PBE predicts that Mg2Sn2As3 in R3m has a cell volume per atom of 24 Å³ per atom.

SevenNet-l3i5 (machine-learned potential) predicts that RbCd4As3 in C2/m has a cell volume per atom of 28 Å³ per atom. Measurements on RbCd4As3 (R-3m) find a volume of 26.70 Å³/atom (200 K, diffraction).

MACE-MPA-0 (machine-learned potential) predicts that Al3InPAs3 in Pm has a cell volume per atom of 24 Å³ per atom.

MACE-MPA-0 (machine-learned potential) gives TiMoN2 in P-3m1 a cell volume per atom of 10 Å³ per atom.

PET-OMat-S (machine-learned potential) predicts that TaNiSi in F-43m has a cell volume per atom of 15 Å³ per atom.

MACE-MPA-0 (machine-learned potential) gives ScB2 (scandium diboride) in Cmmm a cell volume per atom of 10 Å³ per atom. In the lab, ScB2 (P6/mmm) shows a volume of 10.08 Å³/atom (diffraction).

PBE predicts that In2AlN3 in Cmc2_1 has a cell volume per atom of 14 Å³ per atom.

LDA gives ZnSnSb2 in R3m a cell volume per atom of 31 Å³ per atom.

r2SCAN gives AlB3Sb2As2 in Pm a cell volume per atom of 19 Å³ per atom.

PET-OMat-S (machine-learned potential) predicts that PdPt2Ni3Ge2Si in Pm has a cell volume per atom of 14 Å³ per atom.

PET-OMAD-S (machine-learned potential) predicts that ZrTi2 in P-6m2 has a cell volume per atom of 18 Å³ per atom.

PET-OMAD-S+D3(BJ) (machine-learned potential) predicts that Bi2Sb2Se3Te3 in Cm has a cell volume per atom of 28 Å³ per atom.

MACE-MPA-0+D3(BJ) (machine-learned potential) gives Zr2N2O in Cm a cell volume per atom of 12 Å³ per atom.

PBE predicts that AlCu in Pmmn has a cell volume per atom of 14 Å³ per atom. In the lab, AlCu (C2/m) shows a volume of 14.03 Å³/atom (diffraction).

SevenNet-l3i5 (machine-learned potential) gives Zn6Al3GaO12 in Pm a cell volume per atom of 11 Å³ per atom.

PBEsol gives ThAl3 in P63/mmc a cell volume per atom of 21 Å³ per atom.